DFT results

- Na2LiFeF6 in Fm-3m, cubic: r2SCAN+U largest atomic moment 4.07 μB, magnetisation 0.00 T, lead of parallel spins over the best other order -2 meV per magnetic atom
- Pt2TeBr2 in I-4m2, tetragonal: r2SCAN+D4 net moment 0.0 μB per atom
- BaSrNH in R3m: DFT-r2SCAN electronic permittivity by r2SCAN 5.71
- La3Cr2N6 in I4/mmm: DFT-r2SCAN net moment 0.0 μB per atom
- V2ReTc in Fm-3m, cubic: DFT-r2SCAN net moment 0.0 μB per atom
- chalcopyrite InAlAs2 in I-42d, tetragonal: r2SCAN+rVV10 static permittivity 12
- SrY2Te4 in P2/m, monoclinic: r2SCAN+rVV10 density 5.05 g/cm³, energy above competing phases 17 meV/atom, cohesive energy 4.71 eV/atom
- chalcopyrite AgGaSe2: r2SCAN+D4 volume 25 Å³ per atom [lab value: volume = 24.26 Å³/atom (diffraction)]
- NaTlO in R-3m, rhombohedral: r2SCAN+rVV10 volume 18 Å³ per atom
- NaZnGe in P63/mmc, hexagonal: DFT-r2SCAN energy of formation -0.1 eV per atom
- TiNiP8 in P-31c, trigonal: DFT-r2SCAN largest atomic moment 0.43 μB, magnetisation 0.00 T, size of the spin polarisation at Fermi level 0.0 %, lead of parallel spins over the best other order -4.8 meV per magnetic atom
- AlO(OH) in Pmn21, orthorhombic: DD-r2SCANH calculated band gap 9.7 eV